Computed values

PtRu$_6$Nb$_5$(001) in Immm, 6.3 Å thick film / HSE06 / calculated bandgap 0.00 eV
Ti3Sn in Cmcm, (010) surface, 15.6 Å film / HSEsol / calculated bandgap 0.00 eV
zinc-blende beryllium polonide(110), 6.2 Å thick film / HSE06 / calculated bandgap 1.52 eV
MnFeB3 in Cmcm, (001) surface, 8.8 Å film / PBEsol / calculated bandgap 0.00 eV
Ga$_4$InAsSb$_4$(010) in Cm, 8.6 Å thick film / HSE06 / calculated bandgap 1.25 eV
lanthanum niobate(110) in Cmc2$_1$, 7.6 Å thick film / HSEsol / calculated bandgap 4.96 eV; vs experiment: bulk LaNbO4 (monoclinic fergusonite, C2/c): band gap 4.35 eV (powder, UV-vis diffuse reflectance)
Rh$_2$TiSi(100) in I4/mmm, 3.9 Å thick film / HSE06 / calculated bandgap 0.00 eV
IrMnLiO$_6$ in P312 / PBEsol (remark: doubtful) / calculated bandgap 0.00 eV
GaCu$_4$Pd$_7$(10-10) in P-3m1, 3.7 Å thick film / HSE06 / calculated bandgap 0.00 eV
CuK$_2$Sb in Cmcm / DD-RSH-CAM / calculated bandgap 2.01 eV
VTiO$_4$ in C222$_1$ / HSEsol (remark: doubtful) / calculated bandgap 1.34 eV
Ni$_3$PdCoFe$_3$ in Pmm2 / r2SCAN / calculated bandgap 0.00 eV
Zr$_2$B(11-20) in R3m, 6.3 Å thick film / HSE06 / calculated bandgap 0.00 eV
Zn$_4$PtY$_5$(110) in P4/mmm, 5.0 Å thick film / HSE06 / calculated bandgap 0.00 eV
NbTiHfN$_3$(11-20) in P3m1, 4.6 Å thick film / HSE06 / calculated bandgap 0.00 eV
InAu$_2$ in I4/mcm / HSE06 / calculated bandgap 0.00 eV